Formula & Space group & measured & Method & Result \\
\hline
ZnBeF4 & P3121 & - & DFT-PBE & magnetic moment 0.0 μB per atom \\
Sr2HfZrO6 & I4/m & - & hybrid DFT (HSE06) & computed band gap 5.4 eV \\
PtTe2 (platinum ditelluride) & No. 61 & PtTe2 (P-3m1): formation enthalpy -81 kJ/mol (powder, 298.15 K, calorimetry) & r2SCAN+rVV10 & formation energy -0.3 eV per atom \\
vacancy-ordered double perovskite Rb2HfBr6 & - & - & r2SCAN+rVV10 & volume 33 Å³ per atom \\
Zr2ReCo3 & P63/mmc & - & DFT (r2SCAN) & density 10.21 g/cm³; cohesive energy 5.76 eV/atom; states at Fermi level 0.847 per eV per atom \\
PoSe2 & No. 12 & - & r2SCAN+D4 & density 6.84 g/cm³; energy above competing phases -24 meV/atom \\
TlLu2SCl5 & No. 2 & - & DFT-PBE & density 4.72 g/cm³; energy above competing phases 9 meV/atom; cohesive energy 4.25 eV/atom \\
intermetallic SrCu9Sn4 & No. 140 & - & DFT (r2SCAN) & density 8.18 g/cm³; energy above competing phases -13 meV/atom; cohesive energy 3.71 eV/atom; states at Fermi level 0.18 per eV per atom \\